First-principles data

## TaNbRu2 intermetallic (space group P4/mmm, #123)
PET-MAD-S 1.6 (machine-learned potential) results
cell volume per atom: 16 Å³ per atom

## scandium aluminum oxide ScAlO3 (space group R32, #155)
MACE-MPA-0 (machine-learned potential) results
cell volume per atom: 10 Å³ per atom
experiment: ScAlO3 (Pnma): volume = 9.30 Å³/atom (293 K, diffraction)

## Cd3HgTe2S2 (space group Cm, #8)
Stillinger-Weber (force field) results
cell volume per atom: 29 Å³ per atom

## hafnium sulfide HfS3 (space group P21/m, #11)
DFT (LDA) results
cell volume per atom: 19 Å³ per atom

## Si2GeSn (space group P3m1)
DFT (r2SCAN) results
cell volume per atom: 24 Å³ per atom

## barium copper arsenide BaCu2As2 (space group I4/mmm, #139)
r2SCAN+D3(BJ) results
cell volume per atom: 20 Å³ per atom

## calcium palladium arsenide CaPd2As2 (space group P4/mmm, #123)
DFT-PBEsol results
cell volume per atom: 19 Å³ per atom

## cubic SrF2 (space group Fm-3m)
DFT (r2SCAN) results
cell volume per atom: 16 Å³ per atom
experiment: volume = 16.26 Å³/atom (diffraction)

## Ga4TeSe2S (space group P3m1)
PET-OMat-S+D3(BJ) (machine-learned potential) results
cell volume per atom: 25 Å³ per atom

## AuCuIn intermetallic (space group Cmcm, #63)
DFT-PBE results
cell volume per atom: 18 Å³ per atom

## gallium aluminum oxide GaAlO3 (space group R-3, #148)
MACE-MPA-0 (machine-learned potential) results
cell volume per atom: 9 Å³ per atom

## Ge (space group P63/mmc, #194)
DFT-PBE results
cell volume per atom: 20 Å³ per atom
experiment: Ge (Fd-3m): volume = 22.64 Å³/atom (298 K, diffraction)

## Sn3Si5Ge4 (space group P31m, #157)
DFT-PBEsol results
cell volume per atom: 24 Å³ per atom

## stishovite (SiO2)
DFT-PBEsol results
cell volume per atom: 8 Å³ per atom
experiment: volume = 7.75 Å³/atom (diffraction)

## La2ZnHg intermetallic (space group Fm-3m, #225)
PET-OMat-S (machine-learned potential) results
cell volume per atom: 28 Å³ per atom

## InBAl2P4 (space group Pmm2, #25)
DFT-PBEsol results
cell volume per atom: 19 Å³ per atom

## zirconium tungsten oxide ZrWO4 (space group F222, #22)
DFT-PBEsol results
cell volume per atom: 12 Å³ per atom

## cristobalite-type BAsO4 (space group I-4, #82)
PET-OMat-S (machine-learned potential) results
cell volume per atom: 12 Å³ per atom
experiment: volume = 11.26 Å³/atom (diffraction)

## SnGeSiN4 (space group P21/m, #11)
DFT (LDA) results
cell volume per atom: 13 Å³ per atom

## NaLiBa2Pd2H6 (space group P-3m1, #164)
DFT-PBEsol results
cell volume per atom: 15 Å³ per atom

## Pb2SnS2Se (space group P3m1, #156)
MACE-MPA-0 (machine-learned potential) results
cell volume per atom: 27 Å³ per atom

## zinc-blende AlP (space group F-43m)
LAK results
cell volume per atom: 21 Å³ per atom

## Zn2PBr (space group R3m, #160)
PBE+D3(BJ) results
cell volume per atom: 23 Å³ per atom

## SrLaSn8 intermetallic (space group Amm2, #38)
MACE-MPA-0 (machine-learned potential) results
cell volume per atom: 29 Å³ per atom

## In4AlP2As3 (space group Cm, #8)
DFT-PBEsol results
cell volume per atom: 26 Å³ per atom

## TaCrN2 (space group P3m1)
DFT-PBEsol results
cell volume per atom: 11 Å³ per atom

## Hf2ZrTiO8 (space group C222)
r2SCAN+D3(BJ) results
cell volume per atom: 13 Å³ per atom

## Na2MgSeS (space group I212121, #24)
DFT-PBEsol results
cell volume per atom: 26 Å³ per atom

## palladium platinum arsenide PdPt3As8 (space group R-3, #148)
DFT (r2SCAN) results
cell volume per atom: 18 Å³ per atom

## Y2Sc2AlInN6 (space group C2, #5)
DFT-PBEsol results
cell volume per atom: 12 Å³ per atom

## Mn3Sn intermetallic (space group P63/mmc, #194)
PET-OMat-S (machine-learned potential) results
cell volume per atom: 13 Å³ per atom

## HfSiZrTiO8 (space group Pmm2)
DFT-PBE results
cell volume per atom: 18 Å³ per atom